Crystal & Symmetry & System & lab value & Functional & Remark & Result \\
\hline
Fe2Pt3Ni3 & P4mm & uniaxial [001] strain of -1% & - & AM05 & - & theoretical band gap Eg 0.00 eV \\
KLaTi2O6 & Amm2 & constrained to the KLaZr2O6 lattice & - & LAK & - & theoretical Eg^dir 3.402 eV \\
ZrTi2SnS8 & - & 2D slab, under an in-plane biaxial strain of +1% & - & GFN1-xTB (tight binding) & - & theoretical Eg^dir 0.585 eV \\
Mg4TiN4 & P-43m & constrained to the Mg4ZrN4 lattice & - & PET-MAD-S 1.6 (machine-learned potential) & without LO-TO splitting & highest-frequency Γ mode without LO–TO splitting 575 1/cm \\
Co4HfZrSi4 & C2/m & - & - & DFT-PBEsol & - & lattice parameter along the a axis 10.24 Å; b 3.696 Å; cell parameter along the c axis 7.393 Å; ρ 7.858 g/cc; mean nearest-neighbor separation 2.342 Å; conventional-cell β 111.2 ° \\
Sr2IrO4 & I4/mmm & P = 6 GPa & - & r2SCAN+rVV10 & - & mean density of states in a window of roughly ±0.2 eV centred on EF 0.502 states/eV per atom \\
EuB6 & Pm-3m & - & - & revPBE & - & maximum site-projected spin moment 6.581 Bohr magnetons \\
RhPtCd4 & I4/mmm & - & - & MACE-MPA-0 (machine-learned potential) & - & V/N 22.4 A^3/atom \\
In3GaAl2N6 & Cm & biaxial ε∥ = +2.4%, (001) plane & - & MACE-MPA-0 (machine-learned potential) & - & E(ε) − E(0) 10.54 meV per atom; mean in-plane stress σ∥ (positive = tensile) 5.174 GPa \\
ordered Ga0.75Al0.25As & P3m1 & P = 4 GPa & - & DFT (LDA) & - & average electron effective mass 0.10 mₑ \\
LaAlO3 & Imma & at 9 GPa & - & DFT (LDA) & - & relative enthalpy ΔH vs. the Pm-3m polymorph -1.40 meV per atom \\
CrMnB8 & P2/m & - & - & DFT-PBE & - & V/N 7.3 A^3/atom \\
rock-salt ScN & Fm-3m & +1.12% shear strain between [110] and [001] & ScN (Fm-3m): highest zone-centre phonon 340.7 cm⁻¹ (film, spectroscopic ellipsometry) & PET-OMat-S (machine-learned potential) & without LO-TO splitting & highest-frequency Γ mode without LO–TO splitting 280 1/cm \\
CsRbSnI6 & F-43m & - & - & DFT-PBEsol & doubtful & Hill shear modulus 3.02 GPa; VRH Young's modulus 8.35 GPa; elastic stiffness constant C11 12.48 GPa; elastic stiffness constant C12 11.41 GPa; elastic stiffness constant C44 7.68 GPa; VRH Poisson's ratio 0.382 \\
Sb2FeGaO6 & R3 & - & - & PBEsol+U & - & total magnetic moment per atom 0.50 μB per atom \\
MnSbS3 & C2/m & - & - & DFT (LDA) & - & hole effective mass mh* harmonically averaged over directions 0.599 mₑ; maximum site-projected spin moment 2.358 Bohr magnetons \\
BeCd4Zn3Se8 & Pm & - & - & DFT (LDA) & - & ρ 5.691 g/cc; mean nearest-neighbor separation 2.409 Å; lattice parameter along the a axis 7.028 Å; b 4.017 Å; cell parameter along the c axis 13.30 Å; conventional-cell β 90.43 ° \\
GeF2 & P212121 & biaxial ε∥ = -4.5%, (100) plane & - & DFT (LDA) & - & average electron effective mass 0.96 mₑ \\
Sn4SSe5Te2 & P3m1 & +1% biaxial strain in the (0001) plane & - & PBE+D3 & doubtful & E(ε) − E(0) 1.420 meV per atom \\
Bi2Se & P-3m1 & - & - & GFN1-xTB (tight binding) & doubtful: it relaxed to a cell whose proportions differ from the given one's by over 8% & V/N 28.5 A^3/atom \\
WReS3Te & P3m1 & - & - & DFT (LDA) & - & mean density of states in a window of roughly ±0.2 eV centred on EF 0.365 states/eV per atom \\
NiSi & Pmmn & +2.4% strain along [010], no Poisson relaxation & NiSi (Pnma): highest zone-centre phonon 398 cm⁻¹ (film, Raman scattering at room temperature) & DFT (LDA) & without LO-TO splitting & highest-frequency Γ mode without LO–TO splitting 423 1/cm \\
InP & - & - & volume 25.27 Å³/atom (diffraction) & DFT (LDA) & - & V/N 24.6 A^3/atom \\
NaCl-type SmO & - & P = 12 GPa & - & LAK & - & mean density of states in a window of roughly ±0.2 eV centred on EF 0.948 states/eV per atom; mean Fermi speed 1.496 10⁵ m/s; spin polarization ratio near the Fermi energy 85.23 %; maximum site-projected spin moment 5.399 Bohr magnetons \\
Cs2Mg3N2Se & P6/mmm & - & - & DFT-PBE & doubtful: the gap is so narrow that the bands may be inverted & average electron effective mass 0.15 mₑ \\
theta-Ga2Cu & P4/mmm & - & - & PET-OMat-S (machine-learned potential) & - & elastic stiffness constant C44 19.05 GPa; VRH Poisson's ratio 0.383; polycrystalline longitudinal sound velocity 3.830 km s⁻¹; S-wave velocity of the polycrystalline material 1.670 km s⁻¹; elastic Debye temperature θD 218.2 K \\
Li2TaNbO6 & C2 & +3% uniaxial strain along [001], other dimensions held & - & rSCAN & doubtful & average electron effective mass 4.61 mₑ \\
Ta2O5 & Pmmn & P = 10 GPa & - & MACE-MPA-0 (machine-learned potential) & - & relative enthalpy ΔH vs. the I4/mmm polymorph -402.6 meV per atom \\
ordered AlP0.8As0.2 & Cm & - & - & WC & doubtful & average electron effective mass 0.31 mₑ \\
SnGe2SiO8 & Cmmm & - & - & rigid-ion Morse (force field) & - & Hill shear modulus 149.2 GPa; VRH Young's modulus 376.8 GPa; VRH Poisson's ratio 0.263; polycrystalline longitudinal sound velocity 8.819 km s⁻¹; S-wave velocity of the polycrystalline material 5.001 km s⁻¹; elastic Debye temperature θD 775.1 K \\
ordered In0.5Ga0.5S & R3m & constrained to the InGaSe2 lattice & - & PBE+D3(BJ) & without LO-TO splitting & highest-frequency Γ mode without LO–TO splitting 289 1/cm \\
ScGaO3 & R3c & - & - & PET-MAD-S 1.6 (machine-learned potential) & - & V/N 10.6 A^3/atom \\